First-principles data

- orthorhombic silica (SiO₂) (Pnma, no. 62): HSE calculated smallest valence-to-conduction band gap at the same k-point 8.072 eV; vs measured: SiO2 (P42/mnm): optical gap = 8.75 eV (single crystal, 290 K, optical absorption threshold)
- monoclinic C₁₂H₁₂S₄ (P2₁/c, no. 14), at p = 1 GPa: HSE06+D3(BJ) calculated smallest valence-to-conduction band gap at the same k-point 2.270 eV
- C20H17ClN2O4 (P1): GW (G0W0 from r2SCAN) calculated smallest valence-to-conduction band gap at the same k-point 5.652 eV
- trigonal V₂TiSrO₈ (P3̄m1, no. 164): HSE calculated smallest valence-to-conduction band gap at the same k-point 3.808 eV
- orthorhombic CFN (Pmmn, no. 59): evGW@r2SCAN calculated smallest valence-to-conduction band gap at the same k-point 11.48 eV
- chalcopyrite silver gallium telluride, +1% uniaxial deformation along [110]: HSE calculated smallest valence-to-conduction band gap at the same k-point 1.177 eV, hole effective mass (harmonic mean over directions) 0.212 m_e, E_strained − E_unstrained 0.458 meV atom⁻¹, axial stress under uniaxial loading (tensile positive) 0.494 GPa; vs measured: unstrained AgGaTe2 (chalcopyrite, I-42d): band gap = 1.32 eV (300 K)
- triclinic C₅H₁₀N₁₀S₂ (P1̄, no. 2): r2SCAN+D3(BJ) calculated smallest valence-to-conduction band gap at the same k-point 1.361 eV
- rhombohedral TlInF₆ (R3̄, no. 148): mBEEF calculated smallest valence-to-conduction band gap at the same k-point 3.405 eV
- trigonal selenium (P3₁21, no. 152), shear strain of +1.5% between the [0001] and [11̄00] directions: HSE06+D3 calculated smallest valence-to-conduction band gap at the same k-point 2.390 eV, E_strained − E_unstrained 0.252 meV atom⁻¹, τ_shear 0.209 GPa; vs measured: unstrained Se (P3221): smallest direct gap = 1.95 eV (at an unstated temperature)
- trigonal ordered Ga₀.₇₅Al₀.₂₅Sb₀.₂₅As₀.₇₅ (P3m1, no. 156): HSE calculated smallest valence-to-conduction band gap at the same k-point 0.312 eV
- orthorhombic C₃H₃IO₂ (Cmce, no. 64): HSE06+D3(BJ) calculated smallest valence-to-conduction band gap at the same k-point 3.768 eV
- Al4PAsSb2 (I-42m): MGGAC calculated smallest valence-to-conduction band gap at the same k-point 1.823 eV